Computed values

Compound & Space group & System & Method & Remark & Average volume per atom [Å³ per atom] & expt. \\
\hline
CrNi2Al3 & P4/mmm & +2% biaxial strain in the (001) plane & GGA-PBEsol & not the ground state & 12.3 & - \\
Al$_{4}$GaNP$_{4}$ & Imm2, No. 44 & ε_[001] = +1%, uniaxial & GGA-PBEsol & - & 18.2 & - \\
ordered ScSb$_{0.5}$As$_{0.25}$P$_{0.25}$ & P$\bar{3}$m1, No. 164 & - & HSE06 hybrid DFT & - & 22.4 & - \\
Cu$_{2}$HfScSi$_{2}$ & P2$_{1}$/m, No. 11 & (100) plane strained biaxially by -2.4% & r2SCAN meta-GGA & - & 14.8 & - \\
CdLi$_{2}$SiTe$_{4}$ & I$\bar{4}$2m, No. 121 & ε_[001] = -1.5%, uniaxial & GGA-PBEsol & - & 29.5 & - \\
Al$_{2}$Ga$_{3}$Zr$_{3}$ & Pmmm, No. 47 & (100) plane strained biaxially by +1.5% & HSE06 hybrid DFT & - & 18.4 & - \\
ordered Cd$_{0.5}$Hg$_{0.5}$S & Pna2$_{1}$, No. 33 & (001) plane strained biaxially by -1.5% & Stillinger-Weber (force field) & - & 24.5 & - \\
ordered YCo$_{2}$Si$_{0.5}$Ge$_{0.5}$ & Amm2, No. 38 & spin polarization neglected & GGA-PBEsol & - & 15.2 & - \\
CCrNNb & P4/mmm, No. 123 & (001) plane strained biaxially by +2.4% & GGA-PBEsol & - & 10.3 & - \\
Ba$_{3}$FeO$_{9}$Sn$_{2}$ & P$\bar{3}$m1, No. 164 & - & r2SCAN meta-GGA & - & 13.5 & - \\
AlAs$_{2}$B$_{4}$Sb$_{3}$ & R3m, No. 160 & - & r2SCAN meta-GGA & - & 18.2 & - \\
C6H3I2NSe3 & P-1 & - & rVV10 & - & 18.0 & - \\
SrPbCr2O8 & I-4m2 & - & r2SCAN meta-GGA & - & 15.5 & - \\
chalcopyrite AlLiTe$_{2}$ & - & - & GGA-PBEsol & - & 29.5 & - \\
O$_{3}$W & Pm$\bar{3}$m, No. 221 & - & r2SCAN meta-GGA & - & 13.8 & O3W (P21/c): volume = 13.24 Å³/atom (diffraction) \\
A15 AuNb$_{3}$ & - & (111) plane strained biaxially by -1.5% & r2SCAN meta-GGA & - & 17.5 & unstrained AuNb3 (Pm-3n): volume = 17.73 Å³/atom (diffraction) \\